Computed values

HSEsol gives NbFeSb (F-43m) a net magnetic moment μ of 0.00 μB per atom.
Measurements on MgSiP2 (I-42d) find a band gap of 2.03 eV (chalcopyrite). r²SCAN0 predicts that chalcopyrite MgSiP<sub>2</sub> has a computed minimum direct energy gap of 2.80 eV.
Measurements on Rb3Ti3O(PO4)3(P2O7) (Pca21) find a band gap of 3.54 eV (orthorhombic, UV-Vis diffuse reflectance). r²SCAN0 gives Rb3Ti3O(PO4)3(P2O7) (Pca21) (on the r2SCAN structure) a computed minimum direct energy gap of 5.45 eV.
HSEsol predicts that trirutile NiTa<sub>2</sub>O<sub>6</sub> has a formation energy per atom of -2.70 eV atom⁻¹.
As measured, PbCO3 (Pnma) has a formation enthalpy of -699.1 kJ/mol, or -1.449 eV/atom (orthorhombic, 298 K). r²SCAN+D4 predicts that cerussite (PbCO<sub>3</sub>) (Pnma) has a formation energy per atom of -1.53 eV atom⁻¹.
Measurements on Ba(IO3)2·H2O (C2/c) find b = 7.981 Å (single crystal, 295 K, single-crystal X-ray diffraction, on the paper's own axes). optB86b-vdW gives Ba(IO<sub>3</sub>)<sub>2</sub>·H<sub>2</sub>O (C2/c) a lattice parameter a of 13.161 angstrom, a unit cell dimension b of 7.913 angstrom, a lattice parameter c of 9.060 angstrom and a unit cell parameter beta of 131.66 degrees.
When TaCl3 (phase not stated) is measured, the formation enthalpy is -1.415 eV/atom (298 K). HSE06, corrected for spin-orbit coupling gives TaCl<sub>3</sub> (C2/m) a formation energy per atom of -1.32 eV atom⁻¹.
When BN (F-43m) is measured, the bulk modulus is 401 GPa (cubic, polycrystal, 298 K). HSE06 predicts that BN (F-43m) has a bulk elastic modulus of 404 GPa.
In experiments on GeO2 (P3121), the formation enthalpy is -551 kJ/mol (hexagonal, 298 K). BEEF-vdW predicts that hexagonal GeO<sub>2</sub> has a formation energy per atom of -1.59 eV atom⁻¹.
r²SCAN+D3, Reuss's bound, as under hydrostatic pressure predicts that PbAlO(BO3) (Pnma) has a bulk elastic modulus of 82 GPa.
When YFeO3 (Pnma) is measured, the band gap is 2.58 eV. G0W0@r²SCAN+U gives orthorhombic YFeO<sub>3</sub> (Pnma) (on the r2SCAN+U structure) a computed bandgap of 3.88 eV.
revPBE gives B19 TiPd a formation energy per atom of -0.53 eV atom⁻¹.